DFT results

SevenNet-0 (machine-learned potential) gives Cd2BiBr [#156] a formation energy of -0.31 eV/atom.
DFT-PBE gives BST50 [#225] (-0.8% uniaxial strain parallel to [001]) an energy relative to the unstrained cell of 0.658 meV/atom and a uniaxial stress, positive in tension of -2.030 GPa.
DFT-r2SCAN gives rhombohedral aluminum carbide a hole mass (harmonic mean over directions) of 0.729 m_e.
DFT-PBEsol gives SrMgS2 [#166] (+2% uniaxial strain parallel to [11-20]) a volume of 21.9 Å³/atom.
DFT-PBEsol gives Co4HfZrV4 [#65] a density of 8.301 g/cm³, a mean distance to the nearest neighbour of 2.397 Å, a lattice constant a of 5.378 Å, a lattice constant b of 9.810 Å, a lattice constant c of 5.378 Å and a mean distance from the V site to its 5 nearest neighbours of 2.300 Å.
PBE+rVV10L predicts that CoNi3Ge2Si2 [#99] (-1.6% uniaxial strain parallel to [001]) has a density of states within about 0.2 eV of the Fermi level of 0.227 states/eV per atom.
HSE06@PBE gives NaLiTaNbO6 [C2] a calculated smallest direct gap of 5.947 eV.
r2SCAN+rVV10 gives TaV4WC6 [#174] (biaxial ε_∥ = +1.6%, (0001) plane) a density of states within about 0.4 eV of the Fermi level of 0.844 states/eV per atom.
r2SCAN+D3(BJ) predicts that In3GaTe2Se2 [#156] (-1% uniaxial strain parallel to [1-100]) has a lattice constant a of 4.080 Å, a lattice constant c of 34.47 Å, a density of 5.496 g/cm³, a mean distance to the nearest neighbour of 2.671 Å, a shortest distance from In to its first shell of neighbours of 2.601 Å and a longest distance from In to its first shell of neighbours of 2.799 Å.
DFT-PBEsol gives Fe3Co2Ni2 [#8] (biaxial ε_∥ = +1.5%, (010) plane) a lattice constant a of 8.519 Å, a lattice constant b of 3.912 Å, a lattice constant c of 4.677 Å, a density of 8.630 g/cm³, a mean distance to the nearest neighbour of 2.384 Å and a shortest distance from Ni to its first shell of neighbours of 2.378 Å.
HSE06@PBE gives antimony telluride [#62] (+1.2% uniaxial strain parallel to [001]) (remark: doubtful: the k-points may have missed a band edge, or a crossing of bands) a calculated band gap of 0.72 eV. As measured, unstrained Sb2Te3 (R-3m) has a band gap of 0.3 eV (300 K).
MACE-MPA-0 (machine-learned potential) predicts that CsCl-type MnRh (biaxial ε_∥ = -1%, (001) plane) has an energy relative to the unstrained cell of 1.897 meV/atom and a mean in-plane stress, positive in tension of -2.111 GPa.
DFT-PBEsol predicts that CdCo3O4 [#6] (remark: not the ground state) has a density of 6.137 g/cm³, a mean distance to the nearest neighbour of 1.950 Å, a lattice constant a of 5.346 Å, a lattice constant b of 3.193 Å, a lattice constant c of 5.599 Å and a β of the conventional cell of 90.66 °.
DFT-PBE predicts that an isolated sheet of GeSnSe4 (+3.2% equibiaxial in-plane strain) (remark: doubtful) has a mean electron effective mass of 0.32 m_e.
RPBE gives cubic strontium titanate (biaxial ε_∥ = -1.5%, (111) plane) a mean electron effective mass of 0.56 m_e. When SrTiO3 (Pm-3m) is measured, the electron mass is 1.5 mₑ (a cyclotron mass, at a low temperature, by quantum oscillations, on electron-doped single crystals).
MACE-MPA-0 (machine-learned potential) predicts that cobalt niobate [#136] (remark: without LO-TO splitting) has a highest zone-center phonon frequency of 811 cm-1.
DFT (LDA) predicts that lithium tantalate [#38] has a formation energy of -2.90 eV/atom. In the lab, LiTaO3 (rhombohedral, R3c) shows a formation enthalpy of -1416 kJ/mol (powder, 298 K, oxide melt solution calorimetry with thermochemical cycle).
DFT-PBE gives Ce3HfO8 [P4/mmm] (remark: doubtful) a mean electron effective mass of 7.38 m_e.
rev-vdW-DF2 predicts that MoReTe4 [#187] has a volume of 25.5 Å³/atom.
DFT-PBE gives Hf2ZrBC2 [#156] (-1% uniaxial strain parallel to [0001]) a lattice constant a of 3.325 Å, a lattice constant c of 8.231 Å, a density of 10.18 g/cm³, a mean distance to the nearest neighbour of 2.339 Å, a shortest distance from C to its first shell of neighbours of 2.311 Å and a longest distance from C to its first shell of neighbours of 2.339 Å.
vdW-DF-cx gives ZrTiN2 [P4/mmm] (+3% uniaxial strain along [001]) a density of states within about 0.2 eV of the Fermi level of 0.430 states/eV per atom, a mean Fermi velocity of 7.123 10⁵ m/s, an energy relative to the unstrained cell of 14.89 meV/atom and a uniaxial stress, positive in tension of 14.03 GPa.
DFT (LDA) predicts that BaZnGeSb2 [#187] has a volume of 30.7 Å³/atom.
WC predicts that AlBNAs [#25] has a density of states within about 0.2 eV of the Fermi level of 0.204 states/eV per atom and a mean Fermi velocity of 8.198 10⁵ m/s.
GFN1-xTB (tight binding) gives HfTi3O8 [#21] (biaxial ε_∥ = -1%, (001) plane) (remark: doubtful) a mean electron effective mass of 1.16 m_e.
mBJ gives LuBiAl2O6 [#146] (biaxial ε_∥ = -1.2%, (0001) plane) a calculated band gap of 4.08 eV.
SevenNet-l3i5 (machine-learned potential) gives Ca3In2 [P4/mbm] (on the lattice of Ca3Hg2) a lowest optical phonon at the zone centre (negative if imaginary) of 63.55 cm⁻¹.
r2SCAN+rVV10 predicts that SnReSe2Te2 [Pm] (at 4.5 GPa) has a lattice constant a of 5.716 Å, a lattice constant b of 3.428 Å, a lattice constant c of 7.228 Å, a density of 8.467 g/cm³, a mean distance to the nearest neighbour of 2.586 Å and a shortest distance from Sn to its first shell of neighbours of 2.740 Å.
r2SCAN+D3(BJ) gives GaB3N4 [#44] (P = 3 GPa) a volume of 9.7 Å³/atom.
WC gives NbWMo2 [#10] (biaxial ε_∥ = -1%, (001) plane) a density of states within about 0.2 eV of the Fermi level of 0.471 states/eV per atom and a mean Fermi velocity of 7.259 10⁵ m/s.
DFT (LDA) gives MnCuCd2 [#123] (biaxial ε_∥ = -1.2%, (001) plane) a net magnetic moment of 0.97 μB/atom.
DFT-PBEsol predicts that ErZnPb [#216] (biaxial ε_∥ = -1.5%, (001) plane) (remark: not the ground state) has a net magnetic moment of 0.77 μB/atom.
DFT-PBE gives HfZrSe4 [#123] a density of 6.840 g/cm³, a mean distance to the nearest neighbour of 2.843 Å, a lattice constant a of 4.650 Å, a lattice constant c of 6.575 Å and a mean distance from the Zr site to its 8 nearest neighbours of 2.855 Å.